r²SCAN+rVV10 gives tetragonal SnO (+2% biaxial strain in the (001) plane) a calculated band gap of 0.38 eV. As measured, unstrained SnO (P4/nmm) has a band gap of 0.7 eV (indirect, optical absorption). r2SCAN predicts that Ir3Rh (C2/m) (+1.12% shear strain between [100] and [010]) has a density of states within about 0.2 eV of the Fermi level of 0.923 states/eV per atom. LDA predicts that ordered In0.5Al0.5Bi (R-3m) (remark: without LO-TO splitting) has a top optical phonon of 189 cm⁻¹. PBE+D3(BJ) gives Li1 Mg2 (P-3m1) (+0.75% uniaxial strain along [11-20]) a density of states within about 0.2 eV of the Fermi level of 0.430 states/eV per atom. PBE predicts that ordered Ba0.5Ca0.5ZrO3 (P4/mmm) has a volume of 14.7 Å³ per atom. PBE predicts that Pb3 Si1 (R3m) has a volume of 37.3 Å³ per atom. r2SCAN predicts that Bi3InGa2N6 (P3m1) has a volume of 16.5 Å³ per atom. non-SCC DFTB (tight binding) predicts that O2 Si1 (P6222) (+1% biaxial strain in the (0001) plane) (remark: without LO-TO splitting) has a top optical phonon of 1202 cm⁻¹. As measured, unstrained O2 Si1 (P42/mnm) has a highest zone-centre phonon of 966.2 cm⁻¹ (Raman). PBEsol predicts that V3Co (Pm-3n) (-0.8% biaxial strain in the (001) plane) has a volume of 12.0 Å³ per atom. PBE predicts that GaAl5As6 (Cm) (+1% uniaxial strain along [100]) has a longest distance from Ga to its first shell of neighbours of 2.513 Å and a mean transverse strain of -0.252 %. PBE+D3(BJ) predicts that Cd1 Cu1 O4 Pb2 (Pmm2) (at 6 GPa) has a calculated band gap of 0.00 eV. RPBE predicts that La2Rh2Li (P4/mbm) has a density of states within about 0.2 eV of the Fermi level of 0.747 states/eV per atom, a shear modulus (Hill average) of 15.74 GPa, a Young's modulus (Hill average) of 43.49 GPa, an elastic constant C11 of 68.41 GPa, an elastic constant C12 of 53.63 GPa and an elastic constant C13 of 53.40 GPa.